DFT results

SG4 run on Zn9Ca2Sr (space group #12), magnesium substitutional on zinc (Mg_Zn) (site 3 of 3), 1/27 substitution finished: density of electronic states g(E) within roughly 0.4 eV on either side of the Fermi level = 0.437 states/eV per atom
PBEsol+D3 run on monoclinic lutetia, sulfur substitutional on oxygen (S_O) (site 2 of 5), 1/18 substitution (remark: doubtful: it includes the strain energy of another functional's geometry) finished: substitution energy = 4.09 eV
DFT-r2SCAN run on CoCuF6 (space group R-3), Rh substituting for Co, 1 in 4 finished: net spin magnetisation per cell = 20 Bohr magnetons, maximum site-projected spin moment = 3.256 Bohr magnetons
DFT-PBEsol run on PtFe5 (space group #166), (11-20)-oriented surface, 7.7 Å thin film (remark: not the ground state) finished: magnetic moment per atom = 2.34 μ_B/atom
SOGGA run on RuCuSn4 (space group Fmmm) finished: density of electronic states g(E) within roughly 0.4 eV on either side of the Fermi level = 0.390 states/eV per atom
DFT-r2SCAN run on ZrYGe, (100)-oriented slab, ≈8-Å-thick layer, indices in the ordered crystal's lattice basis finished: density of electronic states g(E) within roughly 0.2 eV on either side of the Fermi level = 0.944 states/eV per atom
HSE12s run on AlAu2, (110)-oriented slab, roughly 10 angstroms thick finished: density of electronic states g(E) within roughly 0.2 eV on either side of the Fermi level = 0.207 states/eV per atom
PBEsol+U run on IrCuS2 (space group #11) finished: computed minimum direct band gap = 0.967 eV
DFT-PBEsol run on TaWIr3Co3 (space group Amm2) finished: atomic volume = 13.1 Å^3/atom
DFT-HSE06 run on CdTe (cadmium telluride) (space group #62), (001)-oriented surface, 7.7 Å thin film (remark: doubtful: the cells may differ in a second way, such as a distortion that only some of them made, so their differences needn't come from the stated change) finished: conduction band minimum below the vacuum level = 3.78 eV [experiment: CdTe (F-43m): electron affinity = 4.28 eV]
DFT (LDA) run on Hf4GeC2P (space group #187), silicon substitutional on carbon (Si_C), 1/8 substitution finished: density of electronic states g(E) within roughly 0.4 eV on either side of the Fermi level = 0.330 states/eV per atom
DFT-PBEsol run on LiCoSO4F (space group P-1), Fe substituting for Co (site 1 of 2), 1 in 4 finished: substitution energy = -0.68 eV
DFT-r2SCAN run on SnSi3C2Ge2 (space group #42), neutral lithium interstitial (Li_i), 32 atoms per supercell finished: maximum change in position of a host atom = 0.656 Å
M06-SX run on WB2 (tungsten diboride) (space group #166), titanium substitutional on tungsten (Ti_W), with 25% titanium finished: density of electronic states g(E) within roughly 0.4 eV on either side of the Fermi level = 0.175 states/eV per atom
DFT-HSE06 run on CaPt7Bi2P2 (space group I4/mmm), neutral P vacancy, 24-atom cell finished: density of electronic states g(E) within roughly 0.4 eV on either side of the Fermi level = 0.326 states/eV per atom
SevenNet-l3i5 (machine-learned potential) run on A15 SnTa3, antimony substitutional on tin (Sb_Sn), 1/16 substitution finished: substitution energy = -0.37 eV